{"compound": "zirconium dichloride", "space_group": "Fmm2", "method": "optB88-vdW", "volume [Å^3/atom]": 21.8, "experiment": "ZrCl2 (R3m): volume = 21.33 Å³/atom (diffraction)"}
{"compound": "Na5BiO5", "space_group": "C2/m", "method": "HSE", "computed E_gap [eV]": 2.42}
{"compound": "LiTaO2", "space_group": "P63/mmc", "method": "SevenNet-0+D3(BJ) (machine-learned potential)", "remark": "without LO-TO splitting", "highest-frequency Γ mode without LO–TO splitting [cm-1]": 784}
{"compound": "SrAgPb", "space_group": "P-62m", "method": "r²SCAN", "incompressibility [GPa]": 42}